Simulation summary

With revTPSS, we obtain for CsCl-type ScRu a formation enthalpy of -0.48 eV per atom. Measurements on ScRu (Pm-3m) find a formation enthalpy of -89 kJ/mol (give or take 0.023, by direct synthesis calorimetry). Calculations on rhombohedral TeS2 [R-3m] with r2SCAN+rVV10 yield a density of 4.25 g/cm3, an energy relative to competing phases of 89 meV/atom and an energy of cohesion of 2.80 eV per atom. Calculations on trigonal KGaPH [P3m1] with r2SCAN+rVV10 yield a magnetic moment per atom of 0.00 Bohr magnetons per atom. Calculations on tetragonal FeAu4 [I4/m] with phonons alone in PBEsol, with the spins held in order, at 300 K yield a phonon-limited electron MFP at 300 K of 10.0 nm and an electron-phonon resistivity ρe-ph at T = 300 K of 22.15 uOhm cm. Calculations on rhombohedral HgGa4As4Se [R3m] with strained cells' stresses (r2SCAN+rVV10) yield a longitudinal elastic constant cl (input to AMSET) of 121 GPa. Calculations on orthorhombic Ti2Ge3Si(001) surface [Amm2] with r2SCAN yield a specific surface energy of 1.22 J m-2. Calculations on GeTeS [P21/c] with r2SCAN+rVV10 yield a V/N of 28.8 Å^3/atom. With HSE06, we obtain for CuAu-ordered InAlAs2 [P-4m2] a V/N of 25.5 Å^3/atom.